First-principles data

Task: estimate the PET-OMAD-S (machine-learned potential) result for Heusler ZrNi$_2$In.
Answer: B$_0$ 144 GPa

Task: estimate the GGA-PBE result for PdSb2 (space group Pa-3).
Answer: volume per atom 23.5 A^3/atom
Experiment gives PdSb2 (Pa-3) a volume of 22.45 Å³/atom (diffraction).

Task: estimate the DFT-LDA result for GaAl$_2$PSb$_2$ (space group P3m1).
Answer: theoretical energy band gap 0.18 eV

Task: estimate the SevenNet-0 (machine-learned potential) result for φ-AgIn2 (space group I4/mcm).
Answer: formation energy -0.05 eV/atom

Task: estimate the PET-OMat-S (machine-learned potential) result for wurtzite InN (space group P63mc).
Answer: volume per atom 16.1 A^3/atom
When it is measured, the volume is 15.39 Å³/atom (diffraction).

Q: What does GW (G0W0 from PBE) give for antifluorite Na2S (space group Fm-3m)?
A: The theoretical minimum direct band gap is 4.217 eV.

Q: What does r²SCAN give for IrRh (space group P4/mmm)?
A: The volume per atom is 14.0 A^3/atom.

Q: What does GGA-PBEsol give for sodium chloride?
A: The lattice parameter along the a axis is 5.599 Å, the mass density is 2.212 g/cm3, the average nearest-neighbour interatomic distance is 2.799 Å, the distance from sodium to the closest atom in its first coordination shell is 2.799 Å and the maximum first-shell Na–neighbour separation r$_{max}$ is 2.799 Å.
As measured, it has a = 5.64 Å and a density of 2.16 g/cm³ (face-centred cubic).

Task: estimate the GGA-PBEsol result for WRuSi (space group F$\bar{4}$3m).
Answer: formation energy -0.17 eV/atom

Q: What does r²SCAN give for body-centered cubic potassium (biaxial ε$_∥$ = -0.8%, (110) plane)?
A: The density of states within about 0.2 eV of the Fermi energy is 0.701 states/eV per atom, the avg. Fermi velocity v$_F$ is 8.979 10⁵ m/s, the isotropically averaged Drude plasma energy is 4.252 eV, the mean ρ$_0$ × λ over crystal directions is 22.83 10⁻¹⁶ Ω m², the E$_{strained}$ − E$_{unstrained}$ is 0.165 meV atom⁻¹ and the mean biaxial stress (tension positive) is -0.048 GPa.
Measurements on unstrained K (Im-3m) find a plasma energy of 3.9 eV.

Q: What does r²SCAN give for AlB2-type magnesium diboride (-2.4% biaxial strain parallel to (11$\bar{2}$0), zero out-of-plane strain)?
A: The density of states within about 0.2 eV of the Fermi energy is 0.214 states/eV per atom, the avg. Fermi velocity v$_F$ is 8.874 10⁵ m/s, the isotropically averaged Drude plasma energy is 7.352 eV, the mean ρ$_0$ × λ over crystal directions is 8.794 10⁻¹⁶ Ω m², the E$_{strained}$ − E$_{unstrained}$ is 14.44 meV atom⁻¹ and the mean biaxial stress (tension positive) is -10.73 GPa.
As measured, unstrained MgB2 (P6/mmm) has a plasma energy of 6.3 eV (in the basal plane, 295 K, ellipsometry and reflectivity).

Task: estimate the PET-OMAD-S (machine-learned potential) result for zirconium nickel tin half-Heusler.
Answer: arithmetic mean of the Voigt and Reuss shear moduli 69.49 GPa, isotropic Young's modulus in the Voigt–Reuss–Hill (VRH) scheme 176.0 GPa, single-crystal elastic constant C11 238.0 GPa, single-crystal elastic constant C12 69.11 GPa, single-crystal elastic constant C44 60.98 GPa and maximum phonon frequency at Γ (simulation cell) 231.7 cm^-1
As measured, it has a shear modulus of 85 GPa (half-Heusler, isotropic polycrystal, printed as c44, RUS) and a Young's modulus of 241.1 GPa (half-Heusler, polycrystal, hot-pressed, nanoindentation).